First-principles data

In experiments on NiSi (Pnma), the formation enthalpy is -89.6 kJ/mol (298 K). LDA predicts that MnP-type nickel monosilicide (Pnma, #62) (remark: doubtful: it includes the strain energy of another functional's geometry) has a formation energy of -0.62 eV/atom.
PBE gives Cd3GaC (Pm-3m, #221) a formation energy of 0.73 eV/atom.
revPBE predicts that Fe4Co3Pd (P4/mmm) (remark: doubtful: it includes the strain energy of another functional's geometry) has a formation energy of -0.02 eV/atom.
PBE predicts that NiHfTa2O8 (P2, #3) has a formation energy of -2.67 eV/atom.
PBE gives GaAlS3 (R-3, #148) a formation energy of -0.75 eV/atom.
RPBE predicts that ScLiZr2O6 (I-42m) (remark: doubtful: it includes the strain energy of another functional's geometry) has a formation energy of -2.83 eV/atom.
PBE+D3 gives In3P2As (C2221, #20) (remark: doubtful: it includes the strain energy of another functional's geometry) a formation energy of -0.24 eV/atom.
PBE gives Co2Ni3Si10 (C2/m, #12) a formation energy of -0.43 eV/atom.
PET-MAD-S 1.6 (machine-learned potential) predicts that TiZrN2 (P-6m2, #187) has a formation energy of -1.88 eV/atom.
PBEsol gives A-site-ordered perovskite BaLaCo2O6 (remark: doubtful: it includes the strain energy of another functional's geometry) a formation energy of -2.07 eV/atom.
LDA gives Cd3ZnSe4 (P3m1, #156) (remark: doubtful: it includes the strain energy of another functional's geometry) a formation energy of -0.54 eV/atom.
SevenNet-0 (machine-learned potential) predicts that SnGe3Te4 (Cmmm) has a formation energy of -0.15 eV/atom.
SevenNet-l3i5 (machine-learned potential) gives As4NI (P3m1, #156) (remark: doubtful: it includes the strain energy of another functional's geometry) a formation energy of 0.45 eV/atom.
In the lab, CdAl2O4 (Fd-3m) shows a formation enthalpy of -1917 kJ/mol (298 K, Kubaschewski's thermochemical tables). PBEsol+D3(BJ) gives spinel CdAl2O4 (Fd-3m) (remark: doubtful: it includes the strain energy of another functional's geometry) a formation energy of -2.52 eV/atom.
PBE+D3(BJ) gives AuGaS2 (P-6m2, #187) a formation energy of -0.17 eV/atom.
PBE gives Fe3Ni3C2 (C2, #5) (remark: doubtful: it includes the strain energy of another functional's geometry) a formation energy of 0.07 eV/atom.